Zr₆Ru₄In₃ [I4/mmm, #139] by DFT (PBEsol) => formation energy per atom -0.46 eV/atom
Ba₉Pd₆O₂ (3-1-21) [R3, #146] by DFT (r2SCAN) => γ_surf 0.52 J m⁻²
BaNbF₆ [R-3m, #166] by DFT (r2SCAN) (remark: the magnetic order is undecided) => maximum on-site magnetic moment 0.49 μ_B, μ_0M_s 0.06 T, lowest energy among non-FM spin configurations, referenced to FM 0.0 meV per magnetic atom
Rh₂Ge₃Te₃ [P1, #1] by r²SCAN+rVV10 => theoretical electronic band gap 0.14 eV
CeMnGe [P4/nmm, #129] by DFT (r2SCAN) => maximum on-site magnetic moment 3.80 μ_B, μ_0M_s 0.00 T, absolute spin polarisation at the Fermi level 0.00 %, lowest energy among non-FM spin configurations, referenced to FM -126 meV per magnetic atom [lab value: ordered moment = 2.3 μB (for Mn, 295 K, neutron powder diffraction)]
Ga₂ZrSe₄ (0001) [R3m, #160] by DFT (r2SCAN) => work function 3.46 eV
TiNbWBi [P4/nmm, #129] by DFT (r2SCAN) => magnetic moment per atom 0.00 μB per atom
Ir2SnTe [Pmmn] by DFT (r2SCAN) => shear modulus 61 GPa, tensile modulus 162 GPa
Sr₂Pt₅B₂ [P4/mmm, #123] by DFT (LDA) => bulk elastic modulus 84 GPa
InGeI₃ [Pnma, #62] by r²SCAN+rVV10 => cell volume per atom 35.9 Å³ per atom
Ru₂PoTe₃ [R-3, #148] by hybrid DFT (HSE06) => theoretical smallest valence-to-conduction band separation at the same k-point 0.82 eV, theoretical band gap including spin-orbit coupling 0.49 eV
SrCuGe (10-12) [P6₃/mmc, #194] by PET-MAD, on structures that it relaxed and DFT didn't (remark: on (10−12), nearest to Ge and Sr) => E_a(NH₃(g) dissociative adsorption, MLIP//MLIP) 0.37 eV, dissociation barrier of adsorbed NH₃ (MLIP, on MLIP-relaxed structures) 1.04 eV, energy of the NH₃ dissociation transition state, optimised and evaluated with a machine-learned interatomic potential 0.37 eV
Hg₂Zn₃Sn₅P₁₀ [Fdd2, #43] by r²SCAN+rVV10 => D_calc 5.32 g/cm³, energy relative to competing phases 20 meV atom⁻¹, cohesive energy 3.13 eV/atom
In₅P₈S₅ [C2, #5] by optB86b-vdW => cell volume per atom 24.5 Å³ per atom
Ca4Ti3O10 [Pbca] by DFT (r2SCAN) => formation energy per atom -3.42 eV/atom [lab value: formation enthalpy = -5664.7 kJ/mol, or -3.4536 eV/atom (298 K)]
Rb2Zn3Se4 [Ibam] by hybrid DFT (HSE06) => formation energy per atom -1.05 eV/atom
Ti₄N₅ [I4/m, #87] by DFT (PBEsol) => cell volume per atom 10.0 Å³ per atom
Zr₃Co₃₉Ga₃₈ [P4, #75] by DFT (r2SCAN) => D_calc 8.94 g/cm³, energy relative to competing phases 46 meV atom⁻¹, cohesive energy 4.05 eV/atom, density of states at the Fermi level 0.30 per eV per atom
Al₃SbTe₃ [P2₁, #4] by r²SCAN+rVV10 => formation energy per atom -0.42 eV/atom
Pb₃HgRu₄O₁₄ [R-3m, #166] by DFT (r2SCAN) => bulk elastic modulus 150 GPa
Ag₁₂Cu₄SbBr₁₅ (011) [Fmm2, #42] by DFT (r2SCAN) (remark: perhaps lowered by a distortion) => γ_surf 0.06 J m⁻²
Sc₂Co₃Ga [R-3m, #166] by DFT (r2SCAN) => cell volume per atom 14.6 Å³ per atom
rutile MoO2 [P42/mnm] by r²SCAN+U => formation energy per atom -2.05 eV/atom [lab value: formation enthalpy = -130 kcal/mol (tetragonal, TiO2 type, 298 K)]
cadmium hafnate [R-3, #148] by DFT (r2SCAN) => cell volume per atom 13.1 Å³ per atom